Computed values

When LuScO2Br2 (P4mm) is calculated with SevenNet-l3i5+D3(BJ) (machine-learned potential), the lowest zone-center optical phonon frequency (negative if imaginary) is 44.19 cm⁻¹.
We ran PBEsol on KMgSb (P4/nmm) (-4.5% biaxial strain in the (110) plane, other dimensions held) and found that its reciprocal of the direction-averaged inverse hole effective mass is 0.493 m_e.
We ran PBE on La2TiVO6 (P4/mmm) and found that its net magnetization is 0.2 μB/atom.
When PbSrHf2O6 (Pmm2) is calculated with r2SCAN (remark: doubtful: it includes the strain energy of another functional's geometry), the ΔE (vs. P4/mmm phase) is -16.61 meV per atom.
When CdZnNbVO7 (P1) ((001) plane strained biaxially by -3%) is calculated with PBE, the a-axis length is 5.203 Å, the unit-cell parameter b is 5.266 Å, the cell parameter along the c axis is 6.057 Å, the ρ is 4.627 g/cm³, the mean NN distance is 1.818 Å and the shortest bond length from Nb to its first coordination sphere is 1.843 Å.
We ran r2SCAN on AgNi2Sb (R-3m) (at 4.5 GPa) and found that its volume per atom is 14 Å³ per atom.
When CaHBr (P4/nmm) ((001) plane strained biaxially by -1%) is calculated with r2SCAN+D3(BJ), the volume per atom is 19 Å³ per atom. As measured, unstrained CaHBr (P4/nmm) has a volume of 19.62 Å³/atom (diffraction).
We ran GFN1-xTB (tight binding) on ordered MoS1.5Se0.5 (P3m1) (-1% strain applied along the [1-100] axis) (remark: doubtful: it relaxed to a cell whose proportions differ from the given one's by over 8%) and found that its volume per atom is 18 Å³ per atom.
When Fe2Co3Ni3 (Pmmm) is calculated with PBEsol (remark: doubtful: it includes the strain energy of another functional's geometry), the enthalpy of formation is 0.0 eV atom⁻¹.
When GdAlO3 (P3m1) is calculated with PBEsol, the net magnetization is 1.4 μB/atom.
We ran PBEsol on HfTaSi2 (P4/mmm) and found that its enthalpy of formation is -0.3 eV atom⁻¹.
We ran PBE on monoclinic ZrO2 (P21/c) (-0.5% biaxial strain in the (010) plane) and found that its a-axis length is 5.166 Å, its unit-cell parameter b is 5.267 Å, its cell parameter along the c axis is 5.353 Å, its ρ is 5.701 g/cm³, its mean NN distance is 2.097 Å and its shortest bond length from O to its first coordination sphere is 2.063 Å. As measured, ZrO2 (P21/c) has a = 5.148, b = 5.203, c = 5.316 Å (on the paper's own axes). As measured, unstrained ZrO2 (monoclinic, P21/c) has a density of 5.89 g/cm³ (298 K).